According to HSE06, Cu on the Zn site (Cu_Zn) in Mg₃Zn₂O₅ (space group #12) (1 in 6) (remark: doubtful) has a calculated largest energy gap near the Fermi level of 2.725 eV.
At the PET-MAD-S 1.6 (machine-learned potential) level, Nb on the W site (Nb_W) in WReO₆ (space group #123) (1 in 4) shows a substitution energy E_sub of -0.88 eV.
At the PBE0@PBE level, an atomically thin sheet of β-magnesium chloride (space group #164) (3 layers) shows an EA of 1.57 eV.
At the RPBE level, the (100) Al₅P₃As₂ surface (space group #44) (7.9 Å film) shows an EA of 4.19 eV.
At the PBE+D4 level, the (101̄0) InGaS₃ surface (space group #155) (3.7 Å film) (remark: doubtful: it includes the strain energy of another functional's geometry) shows a surface energy of 0.30 J/m2.
According to MACE-MPA-0 (machine-learned potential), ZnCd (space group #12) has a ΔHf of 0.05 eV atom⁻¹.
At the PBE level, Zr on the Ta site (Zr_Ta) in TiTaCo₆ (space group #123) (1 in 4) shows a density of electronic states g(E) within roughly 0.4 eV on either side of the Fermi level of 1.191 states/eV per atom.
According to r²SCAN+rVV10, an atomically thin sheet of α-tin monoxide (1 layer) has a calculated band gap Eg of 3.35 eV. In experiments on SnO (P4/nmm), the optical gap is 4.2 eV (nanostructure, 1 layer, electron energy-loss onset).
At the LDA level, the (0001) hcp manganese surface (space group #194) (8.0 Å film) (remark: doubtful) shows a surface energy of 3.36 J/m2.
At the optB88-vdW level, α-Pb₃SO₆ shows a calculated direct gap Eg,dir of 2.909 eV.
According to PW91, the (100) LiAl₃ surface (space group #139) (8.1 Å film) has a density of electronic states g(E) within roughly 0.2 eV on either side of the Fermi level of 0.380 states/eV per atom.
At the rev-vdW-DF2 level, the (010) TlTaS₃ surface (space group #62) (5.2 Å film) shows a calculated band gap Eg of 1.28 eV. Experimentally, bulk TlTaS3 (chain structure of edge-sharing double octahedra, Pnma) has a band gap of 0.78 eV (powder, optical measurement).
According to PBE, the (11-20) surface of LaLuO3 (space group P3m1) (7.5 Å film) has an ionisation energy of 4.17 eV.
At the HSE06 level, KPt₂Se₃ (space group #166) shows a calculated band gap Eg of 1.59 eV.
At the PBEsol level, Be3Mg (space group P-6m2) shows a cell parameter a of 2.621 Å, a c of 7.736 Å, a density ρ of 1.853 g/cm3, an average nearest-neighbour interatomic distance of 2.339 Å and a mean nearest-neighbour (NN) distance of magnesium for a coordination number of 12 of 2.649 Å.
At the PBEsol level, the (001) Al₂Si₂O₇ surface (space group #15) (13.2 Å film) shows an EA of 2.11 eV.